At the r²SCAN level, thortveitite-type Sc2Ge2O7 (space group C2/m) shows an atomic volume of 12.5 Å³/atom. According to r²SCAN, monoclinic TiLu<sub>2</sub>O<sub>5</sub> (space group C2/m) (nonmagnetic calculation) has an atomic volume of 12.4 Å³/atom. According to r²SCAN, orthorhombic W<sub>2</sub>Si (space group Fddd) has an atomic volume of 14.4 Å³/atom. According to r²SCAN, tetragonal InNiPt<sub>2</sub> (space group P4/mmm) has an atomic volume of 15.1 Å³/atom. At the r²SCAN level, orthorhombic W<sub>9</sub>C (space group Amm2) shows an atomic volume of 14.9 Å³/atom. According to r²SCAN, HfTa2Sn3 (space group C2/m) has an atomic volume of 21.0 Å³/atom. At the r2SCAN+U level, rhombohedral AlFeMn<sub>2</sub>O<sub>6</sub> (space group R3) shows an atomic volume of 9.8 Å³/atom. At the r2SCAN+U+rVV10 level, monoclinic VSeF<sub>2</sub> (space group P2<sub>1</sub>) shows an atomic volume of 16.2 Å³/atom. According to r²SCAN, triclinic RuScAg<sub>2</sub>O<sub>5</sub> (space group P-1) has an atomic volume of 13.0 Å³/atom. At the r²SCAN level, triclinic Sn<sub>2</sub>Au<sub>7</sub>C (space group P-1) shows an atomic volume of 19.4 Å³/atom. At the r²SCAN level, triclinic Ti<sub>2</sub>SrH<sub>6</sub> (space group P-1) shows an atomic volume of 11.2 Å³/atom. At the r2SCAN+rVV10 level, TlFeTe2 (space group I-42d) shows an atomic volume of 32.2 Å³/atom. According to r²SCAN, hexagonal Ga<sub>3</sub>CuO<sub>3</sub> (space group P6<sub>3</sub>/m) (nonmagnetic calculation) has an atomic volume of 13.2 Å³/atom. At the r²SCAN level, trigonal BiPb<sub>8</sub>Pd<sub>9</sub>CoZr<sub>9</sub> (space group P31m) shows an atomic volume of 21.7 Å³/atom. According to r²SCAN, Ni3Si (space group Pm-3m) (no spin) has an atomic volume of 10.4 Å³/atom. According to r2SCAN+rVV10, monoclinic FeCoSe<sub>3</sub> (space group C2/m) has an atomic volume of 18.6 Å³/atom. According to r²SCAN, cubic IrO<sub>2</sub> (iridium oxide) (space group Pa-3) has an atomic volume of 9.7 Å³/atom. As measured, IrO2 (P42/mnm) has a volume of 10.68 Å³/atom (diffraction). At the r²SCAN level, orthorhombic CuY<sub>3</sub>O<sub>5</sub> (space group Pbam) shows an atomic volume of 14.5 Å³/atom. According to r2SCAN+rVV10, trigonal NbAuMnS<sub>4</sub> (space group P-3m1) has an atomic volume of 18.6 Å³/atom. According to r²SCAN, La2PtO5 (space group P21) has an atomic volume of 13.5 Å³/atom. At the r2SCAN+rVV10 level, orthorhombic Bi<sub>3</sub>Sn<sub>2</sub>Cu (space group Imm2) shows an atomic volume of 34.2 Å³/atom. At the PBE0 level, LiCl (space group P42/mnm) shows an atomic volume of 21.4 Å³/atom. As measured, LiCl (Fm-3m) has a volume of 17.00 Å³/atom (diffraction). At the r²SCAN level, triclinic RuLaSiO<sub>5</sub> (space group P-1) shows an atomic volume of 12.2 Å³/atom. According to r²SCAN, orthorhombic Sn<sub>2</sub>RhSc (space group Cmce) (nonmagnetic calculation) has an atomic volume of 21.9 Å³/atom.